HSE06@PBE run on SiCO4 (C2221) finished: calculated largest energy gap near the Fermi level = 8.579 eV, calculated energy of the lowest unoccupied state relative to the highest occupied state = 8.579 eV
DFT (r2SCAN) run on ordered W0.5Mo0.5S2 (P-6m2), neutral native molybdenum interstitial, 24-site supercell (remark: doubtful: the moment doesn't fit the electron count, so bands are partly filled on this k-mesh) finished: net spin magnetic moment per cell = 0.625 μB, largest local spin magnetic moment μ_spin = 0.286 μB
DFT (r2SCAN) run on NiAg (P-6m2), (11-20) face, film thickness 8.1 Å finished: specific surface energy = 1.09 J/m²
PBE+D3(BJ) run on ordered W0.5Mo0.5SeTe (Pmn21), 2D sheet, 1L (remark: doubtful) finished: workfunction = 4.34 eV
HSEsol run on ordered Sn0.5GeSi1.5N4 (Pm), bismuth-on-germanium substitution (site 1 of 2), substituted fraction x = 1/4 (remark: doubtful) finished: net spin magnetic moment per cell = 0.500 μB, largest local spin magnetic moment μ_spin = 0.129 μB
DFT (PBEsol) run on ordered Mg0.5Cd0.5Se (I-42d), (110) face, film thickness 17.0 Å finished: specific surface energy = 0.42 J/m²
LAK run on BaNCSCl (P21/m), (010) face, film thickness 9.3 Å finished: VBM depth below vacuum = 6.00 eV
PW91 run on spinel ZnFe2O4 (Fd-3m) (remark: not the ground state; doubtful: it includes the strain energy of another functional's geometry) finished: ΔEf = -1.44 eV/atom; vs observed: formation enthalpy = -1188 kJ/mol (298.15 K, assessed experimental thermochemistry)
r2SCAN+rVV10 run on AgCoGaO3 (Pmn21), (100) surface, 4.0 Å film finished: workfunction = 4.18 eV
PET-MAD-S 1.6 (machine-learned potential) run on PdPt3Ge2Si2 (Pm) finished: Voigt–Reuss–Hill shear modulus = 57.84 GPa, Young's modulus E in the Hill approximation = 154.0 GPa, ω_max(Γ) of the simulation cell = 360.2 1/cm, ΔH_mix relative to Pt2GeSi (Pmc21) and Pd2GeSi (Pmc21) = -5.489 meV atom⁻¹
DFT (PBE) run on ZrPtSe4, 2D sheet finished: VBM depth below vacuum = 5.51 eV
DFT (LDA) run on W2MoSi6 (C2/m), (100) surface, 5.9 Å film finished: calculated energy band gap = 0.00 eV